LaNi$_3$In$_6$ [Pmmn] | Meep, on r2SCAN | dense L/S contrast of the mask 92.4 % | mask's best-focus shift between two pitches 14.7 nm
Zn$_3$Al$_2$Te$_6$ (10$\bar{2}$) [C2] | r2SCAN | specific surface energy 0.37 J/m2
GdHI$_2$ [P6$_3$/mmc] | HSE06 with spin-orbit coupling where it matters, over all directions (remark: without spin-orbit coupling) | m$_e$* 0.93 mₑ
ordered Sn$_{0.25}$Ge$_{0.25}$Si$_{0.5}$ [I$\bar{4}$2d] | r2SCAN | enthalpy of formation 0.10 eV atom⁻¹
Zn$_3$V$_2$O$_8$ [Cmce], temperature: 300, mass of: Zn, mass: 24.3 | Boltzmann equation in r2SCAN, with Zn's mass set to 24.3 | r2SCAN Boltzmann-transport lattice thermal conductivity κ$_{lat}$ at 300 K, averaged over x, y and z, with the mass of one element artificially changed 4.43 W m-1 K-1 | phonon thermal conductivity κ$_{ph}$ in the highest-κ direction at 300 K, from the Boltzmann equation with r2SCAN and a modified mass for one element 5.40 W m-1 K-1 | lattice thermal conductivity along the least conductive direction at 300 K (BTE, r2SCAN, one element's atomic mass modified) 3.93 W m-1 K-1 | r2SCAN-BTE phonon thermal conductivity anisotropy factor (highest/lowest direction) at 300 K after changing the atomic mass of one element 1.37 | direction-averaged κ$_L$ at 300 K without isotope scattering (r2SCAN phonon BTE, modified atomic mass for one element) 4.44 W m-1 K-1 | mean relative phonon linewidth at 300 K (BTE, r2SCAN, one element's mass changed) 3.38 %
Hf$_2$PSe$_2$ [R$\bar{3}$m] | r2SCAN+rVV10 | shear modulus 33 GPa | E-modulus 82 GPa
AuCrTe2 [R3m] | r2SCAN (remark: the magnetic order is undecided) | maximum local moment m$_{max}$ 3.33 μ_B | μ_0M_s 0.00 T | spin polarization ratio at the Fermi energy (absolute value) 0.00 % | FM stabilisation energy against the most favourable competing order -3 meV per magnetic atom
cubic Laves phase MgZn$_2$ | r2SCAN | density 5.34 g cm⁻³ | formation energy with respect to competing phases 10 meV per atom | crystal binding energy relative to isolated atoms 1.71 eV atom⁻¹ | DOS at the Fermi level 0.18 per eV per atom; vs experimental value: MgZn2 (η', distorted Ni2In (B8_2) type, P21/m): density = 4.34 g/cm³ (density from lattice constants, precipitate in Al-Zn-Mg alloy, electron diffraction)
Mg$_4$TeSe$_2$S [P$\bar{4}$m2] | r2SCAN | magnetic moment 0.00 Bohr magnetons per atom
huntite-type YGa$_3$(BO$_3$)$_4$ (10$\bar{1}$1) | r2SCAN+rVV10 | specific surface energy 1.10 J/m2
HfSi$_2$ [Fddd], spin-orbit: if heavy | the bands' velocities (r2SCAN, with PBEsol's spin-orbit correction) | plasma frequency (r2SCAN, with any SOC correction) 5.83 eV
FePSe [P2$_1$/c] | HSE06, with r2SCAN's spin-orbit correction | computed photodiode band gap 0.94 eV
InO [I4/mmm] | HSE06 | κ$_{ph}$ at 300 K along the most thermally conductive direction, from the BTE at the HSE06 level 23.94 W m-1 K-1 | HSE06 isotope effect P = κ$_{pure}$/κ$_{nat}$ − 1 on the lattice thermal conductivity at 300 K 0.1 %
IrSb (11$\bar{2}$0) [P6$_3$/mmc] | PBEsol | work function φ 4.92 eV
Sr$_3$GeN$_3$ (3$\bar{2}$$\bar{1}$2) [R$\bar{3}$] | r2SCAN | ionization energy 2.38 eV
Y$_3$Sc$_2$Al$_3$O$_{12}$ garnet (100) | r2SCAN (remark: may be polar) | specific surface energy 1.95 J/m2
Li$_2$Zr$_{12}$O$_{25}$ [P1] | HSE06 | computed band gap 6.03 eV
chalcopyrite ZnGeP$_2$ | r2SCAN | cell volume per atom 19.9 A^3/atom; vs experimental value: volume = 20.05 Å³/atom (diffraction)
MgCdZn2S4 [I-42m], temperature: 300, grain: 20 | Boltzmann equation in PET-MAD, on a structure that the potential relaxed and DFT didn't | κ$_C$/(κ$_P$ + κ$_C$) at 300 K (phonon BTE, ML potential) 0.96 % | four-phonon scattering fraction for heat-carrying phonons at 300 K (BTE, MLIP) 11.5 % | Λ$_{50}$ at 300 K (phonon BTE, MLIP) 211.2 nm | a-axis lattice thermal conductivity at 300 K (BTE, machine-learned potential) 11.79 W m-1 K-1 | κ$_{ph}$,b (300 K, MLIP + BTE) 11.79 W m-1 K-1 | lattice thermal conductivity along the c axis at 300 K (BTE, MLIP) 10.54 W m-1 K-1
HgCd$_2$ (211) [I4/mmm] | r2SCAN | specific surface energy 0.49 J/m2
Sr$_3$TaAs$_3$O [Pnma] | HSE06 | cell volume per atom 28.0 A^3/atom; vs experimental value: volume = 27.70 Å³/atom (293 K, diffraction)
Sr2MgGe2O7 [P-421m] | r2SCAN with independent particles and HSE06's gap | Abbe number 50.2 | polarization-dependent absorption edge shift 0.21 eV | ion-clamped dielectric constant within the independent-particle approximation (IPA) 2.83 | theoretical maximum solar cell efficiency for a film 500 nm thick 0.0 % | linear absorption coefficient at a wavelength of 589 nm 0.00 per μm
Ba$_3$CdNb$_2$O$_9$ [P$\bar{3}$m1] | r2SCAN | density 6.49 g cm⁻³ | formation energy with respect to competing phases -40 meV per atom | crystal binding energy relative to isolated atoms 5.99 eV atom⁻¹
Ca$_3$Nb$_4$O$_{12}$F$_2$ [R$\bar{3}$m] | a calculation of effective masses (r2SCAN on HSE06's structure, without spin-orbit coupling) | electron effective mass for density of states calculations 1.24 mₑ | valence-band DOS effective mass 7.59 mₑ | ⟨m$_h$*⟩ 2.35 mₑ | smallest splitting between the lowest and next conduction bands near the conduction band minimum 0.00 eV | electron effective mass in the lightest direction 0.62 mₑ | m*$_e$ along the heaviest axis 1.01 mₑ
TiCrAs$_2$ (01$\bar{1}$2) [P$\bar{3}$m1] | r2SCAN | work function φ 4.52 eV
Be$_2$SnGeSb$_4$ [I$\bar{4}$] | strained cells' stresses (r2SCAN) | input longitudinal modulus for the AMSET calculation 104 GPa
Sn$_2$Te$_3$ [P4/nmm] | r2SCAN+rVV10 | K$_0$ 46 GPa
AsPO5 [P212121] | r2SCAN+rVV10 | cell volume per atom 11.1 A^3/atom; vs experimental value: volume = 11.14 Å³/atom (diffraction)
BaZn2O3 [Immm] | r2SCAN | cell volume per atom 13.3 A^3/atom
MnSb$_4$O$_{12}$ [P1] | r2SCAN+U, at 300 K with vibrations | V(300 K) from r2SCAN+U including phonons 11.92 A^3/atom
Sc$_3$CrO$_6$ [R$\bar{3}$], temperature: 300, grain: 20 | PBEsol (remark: without scattering by spins) | largest principal value of the PBEsol BTE lattice thermal conductivity tensor at 300 K 17.69 W m-1 K-1 | directionally averaged isotopically pure lattice thermal conductivity κ$_{lat}$ at 300 K from the Boltzmann transport equation with the PBEsol functional 17.05 W m-1 K-1 | PBEsol lattice thermal conductivity κ$_a$ at T = 300 K from the Peierls–Boltzmann equation 17.69 W m-1 K-1 | PBEsol phonon thermal conductivity in the b direction at 300 K from Boltzmann transport theory 17.69 W m-1 K-1 | PBEsol phonon thermal conductivity in the c direction at 300 K from the Boltzmann transport equation 15.70 W m-1 K-1
thortveitite-type Sc2Ge2O7 [C2/m] | HSE06 | computed band gap 6.33 eV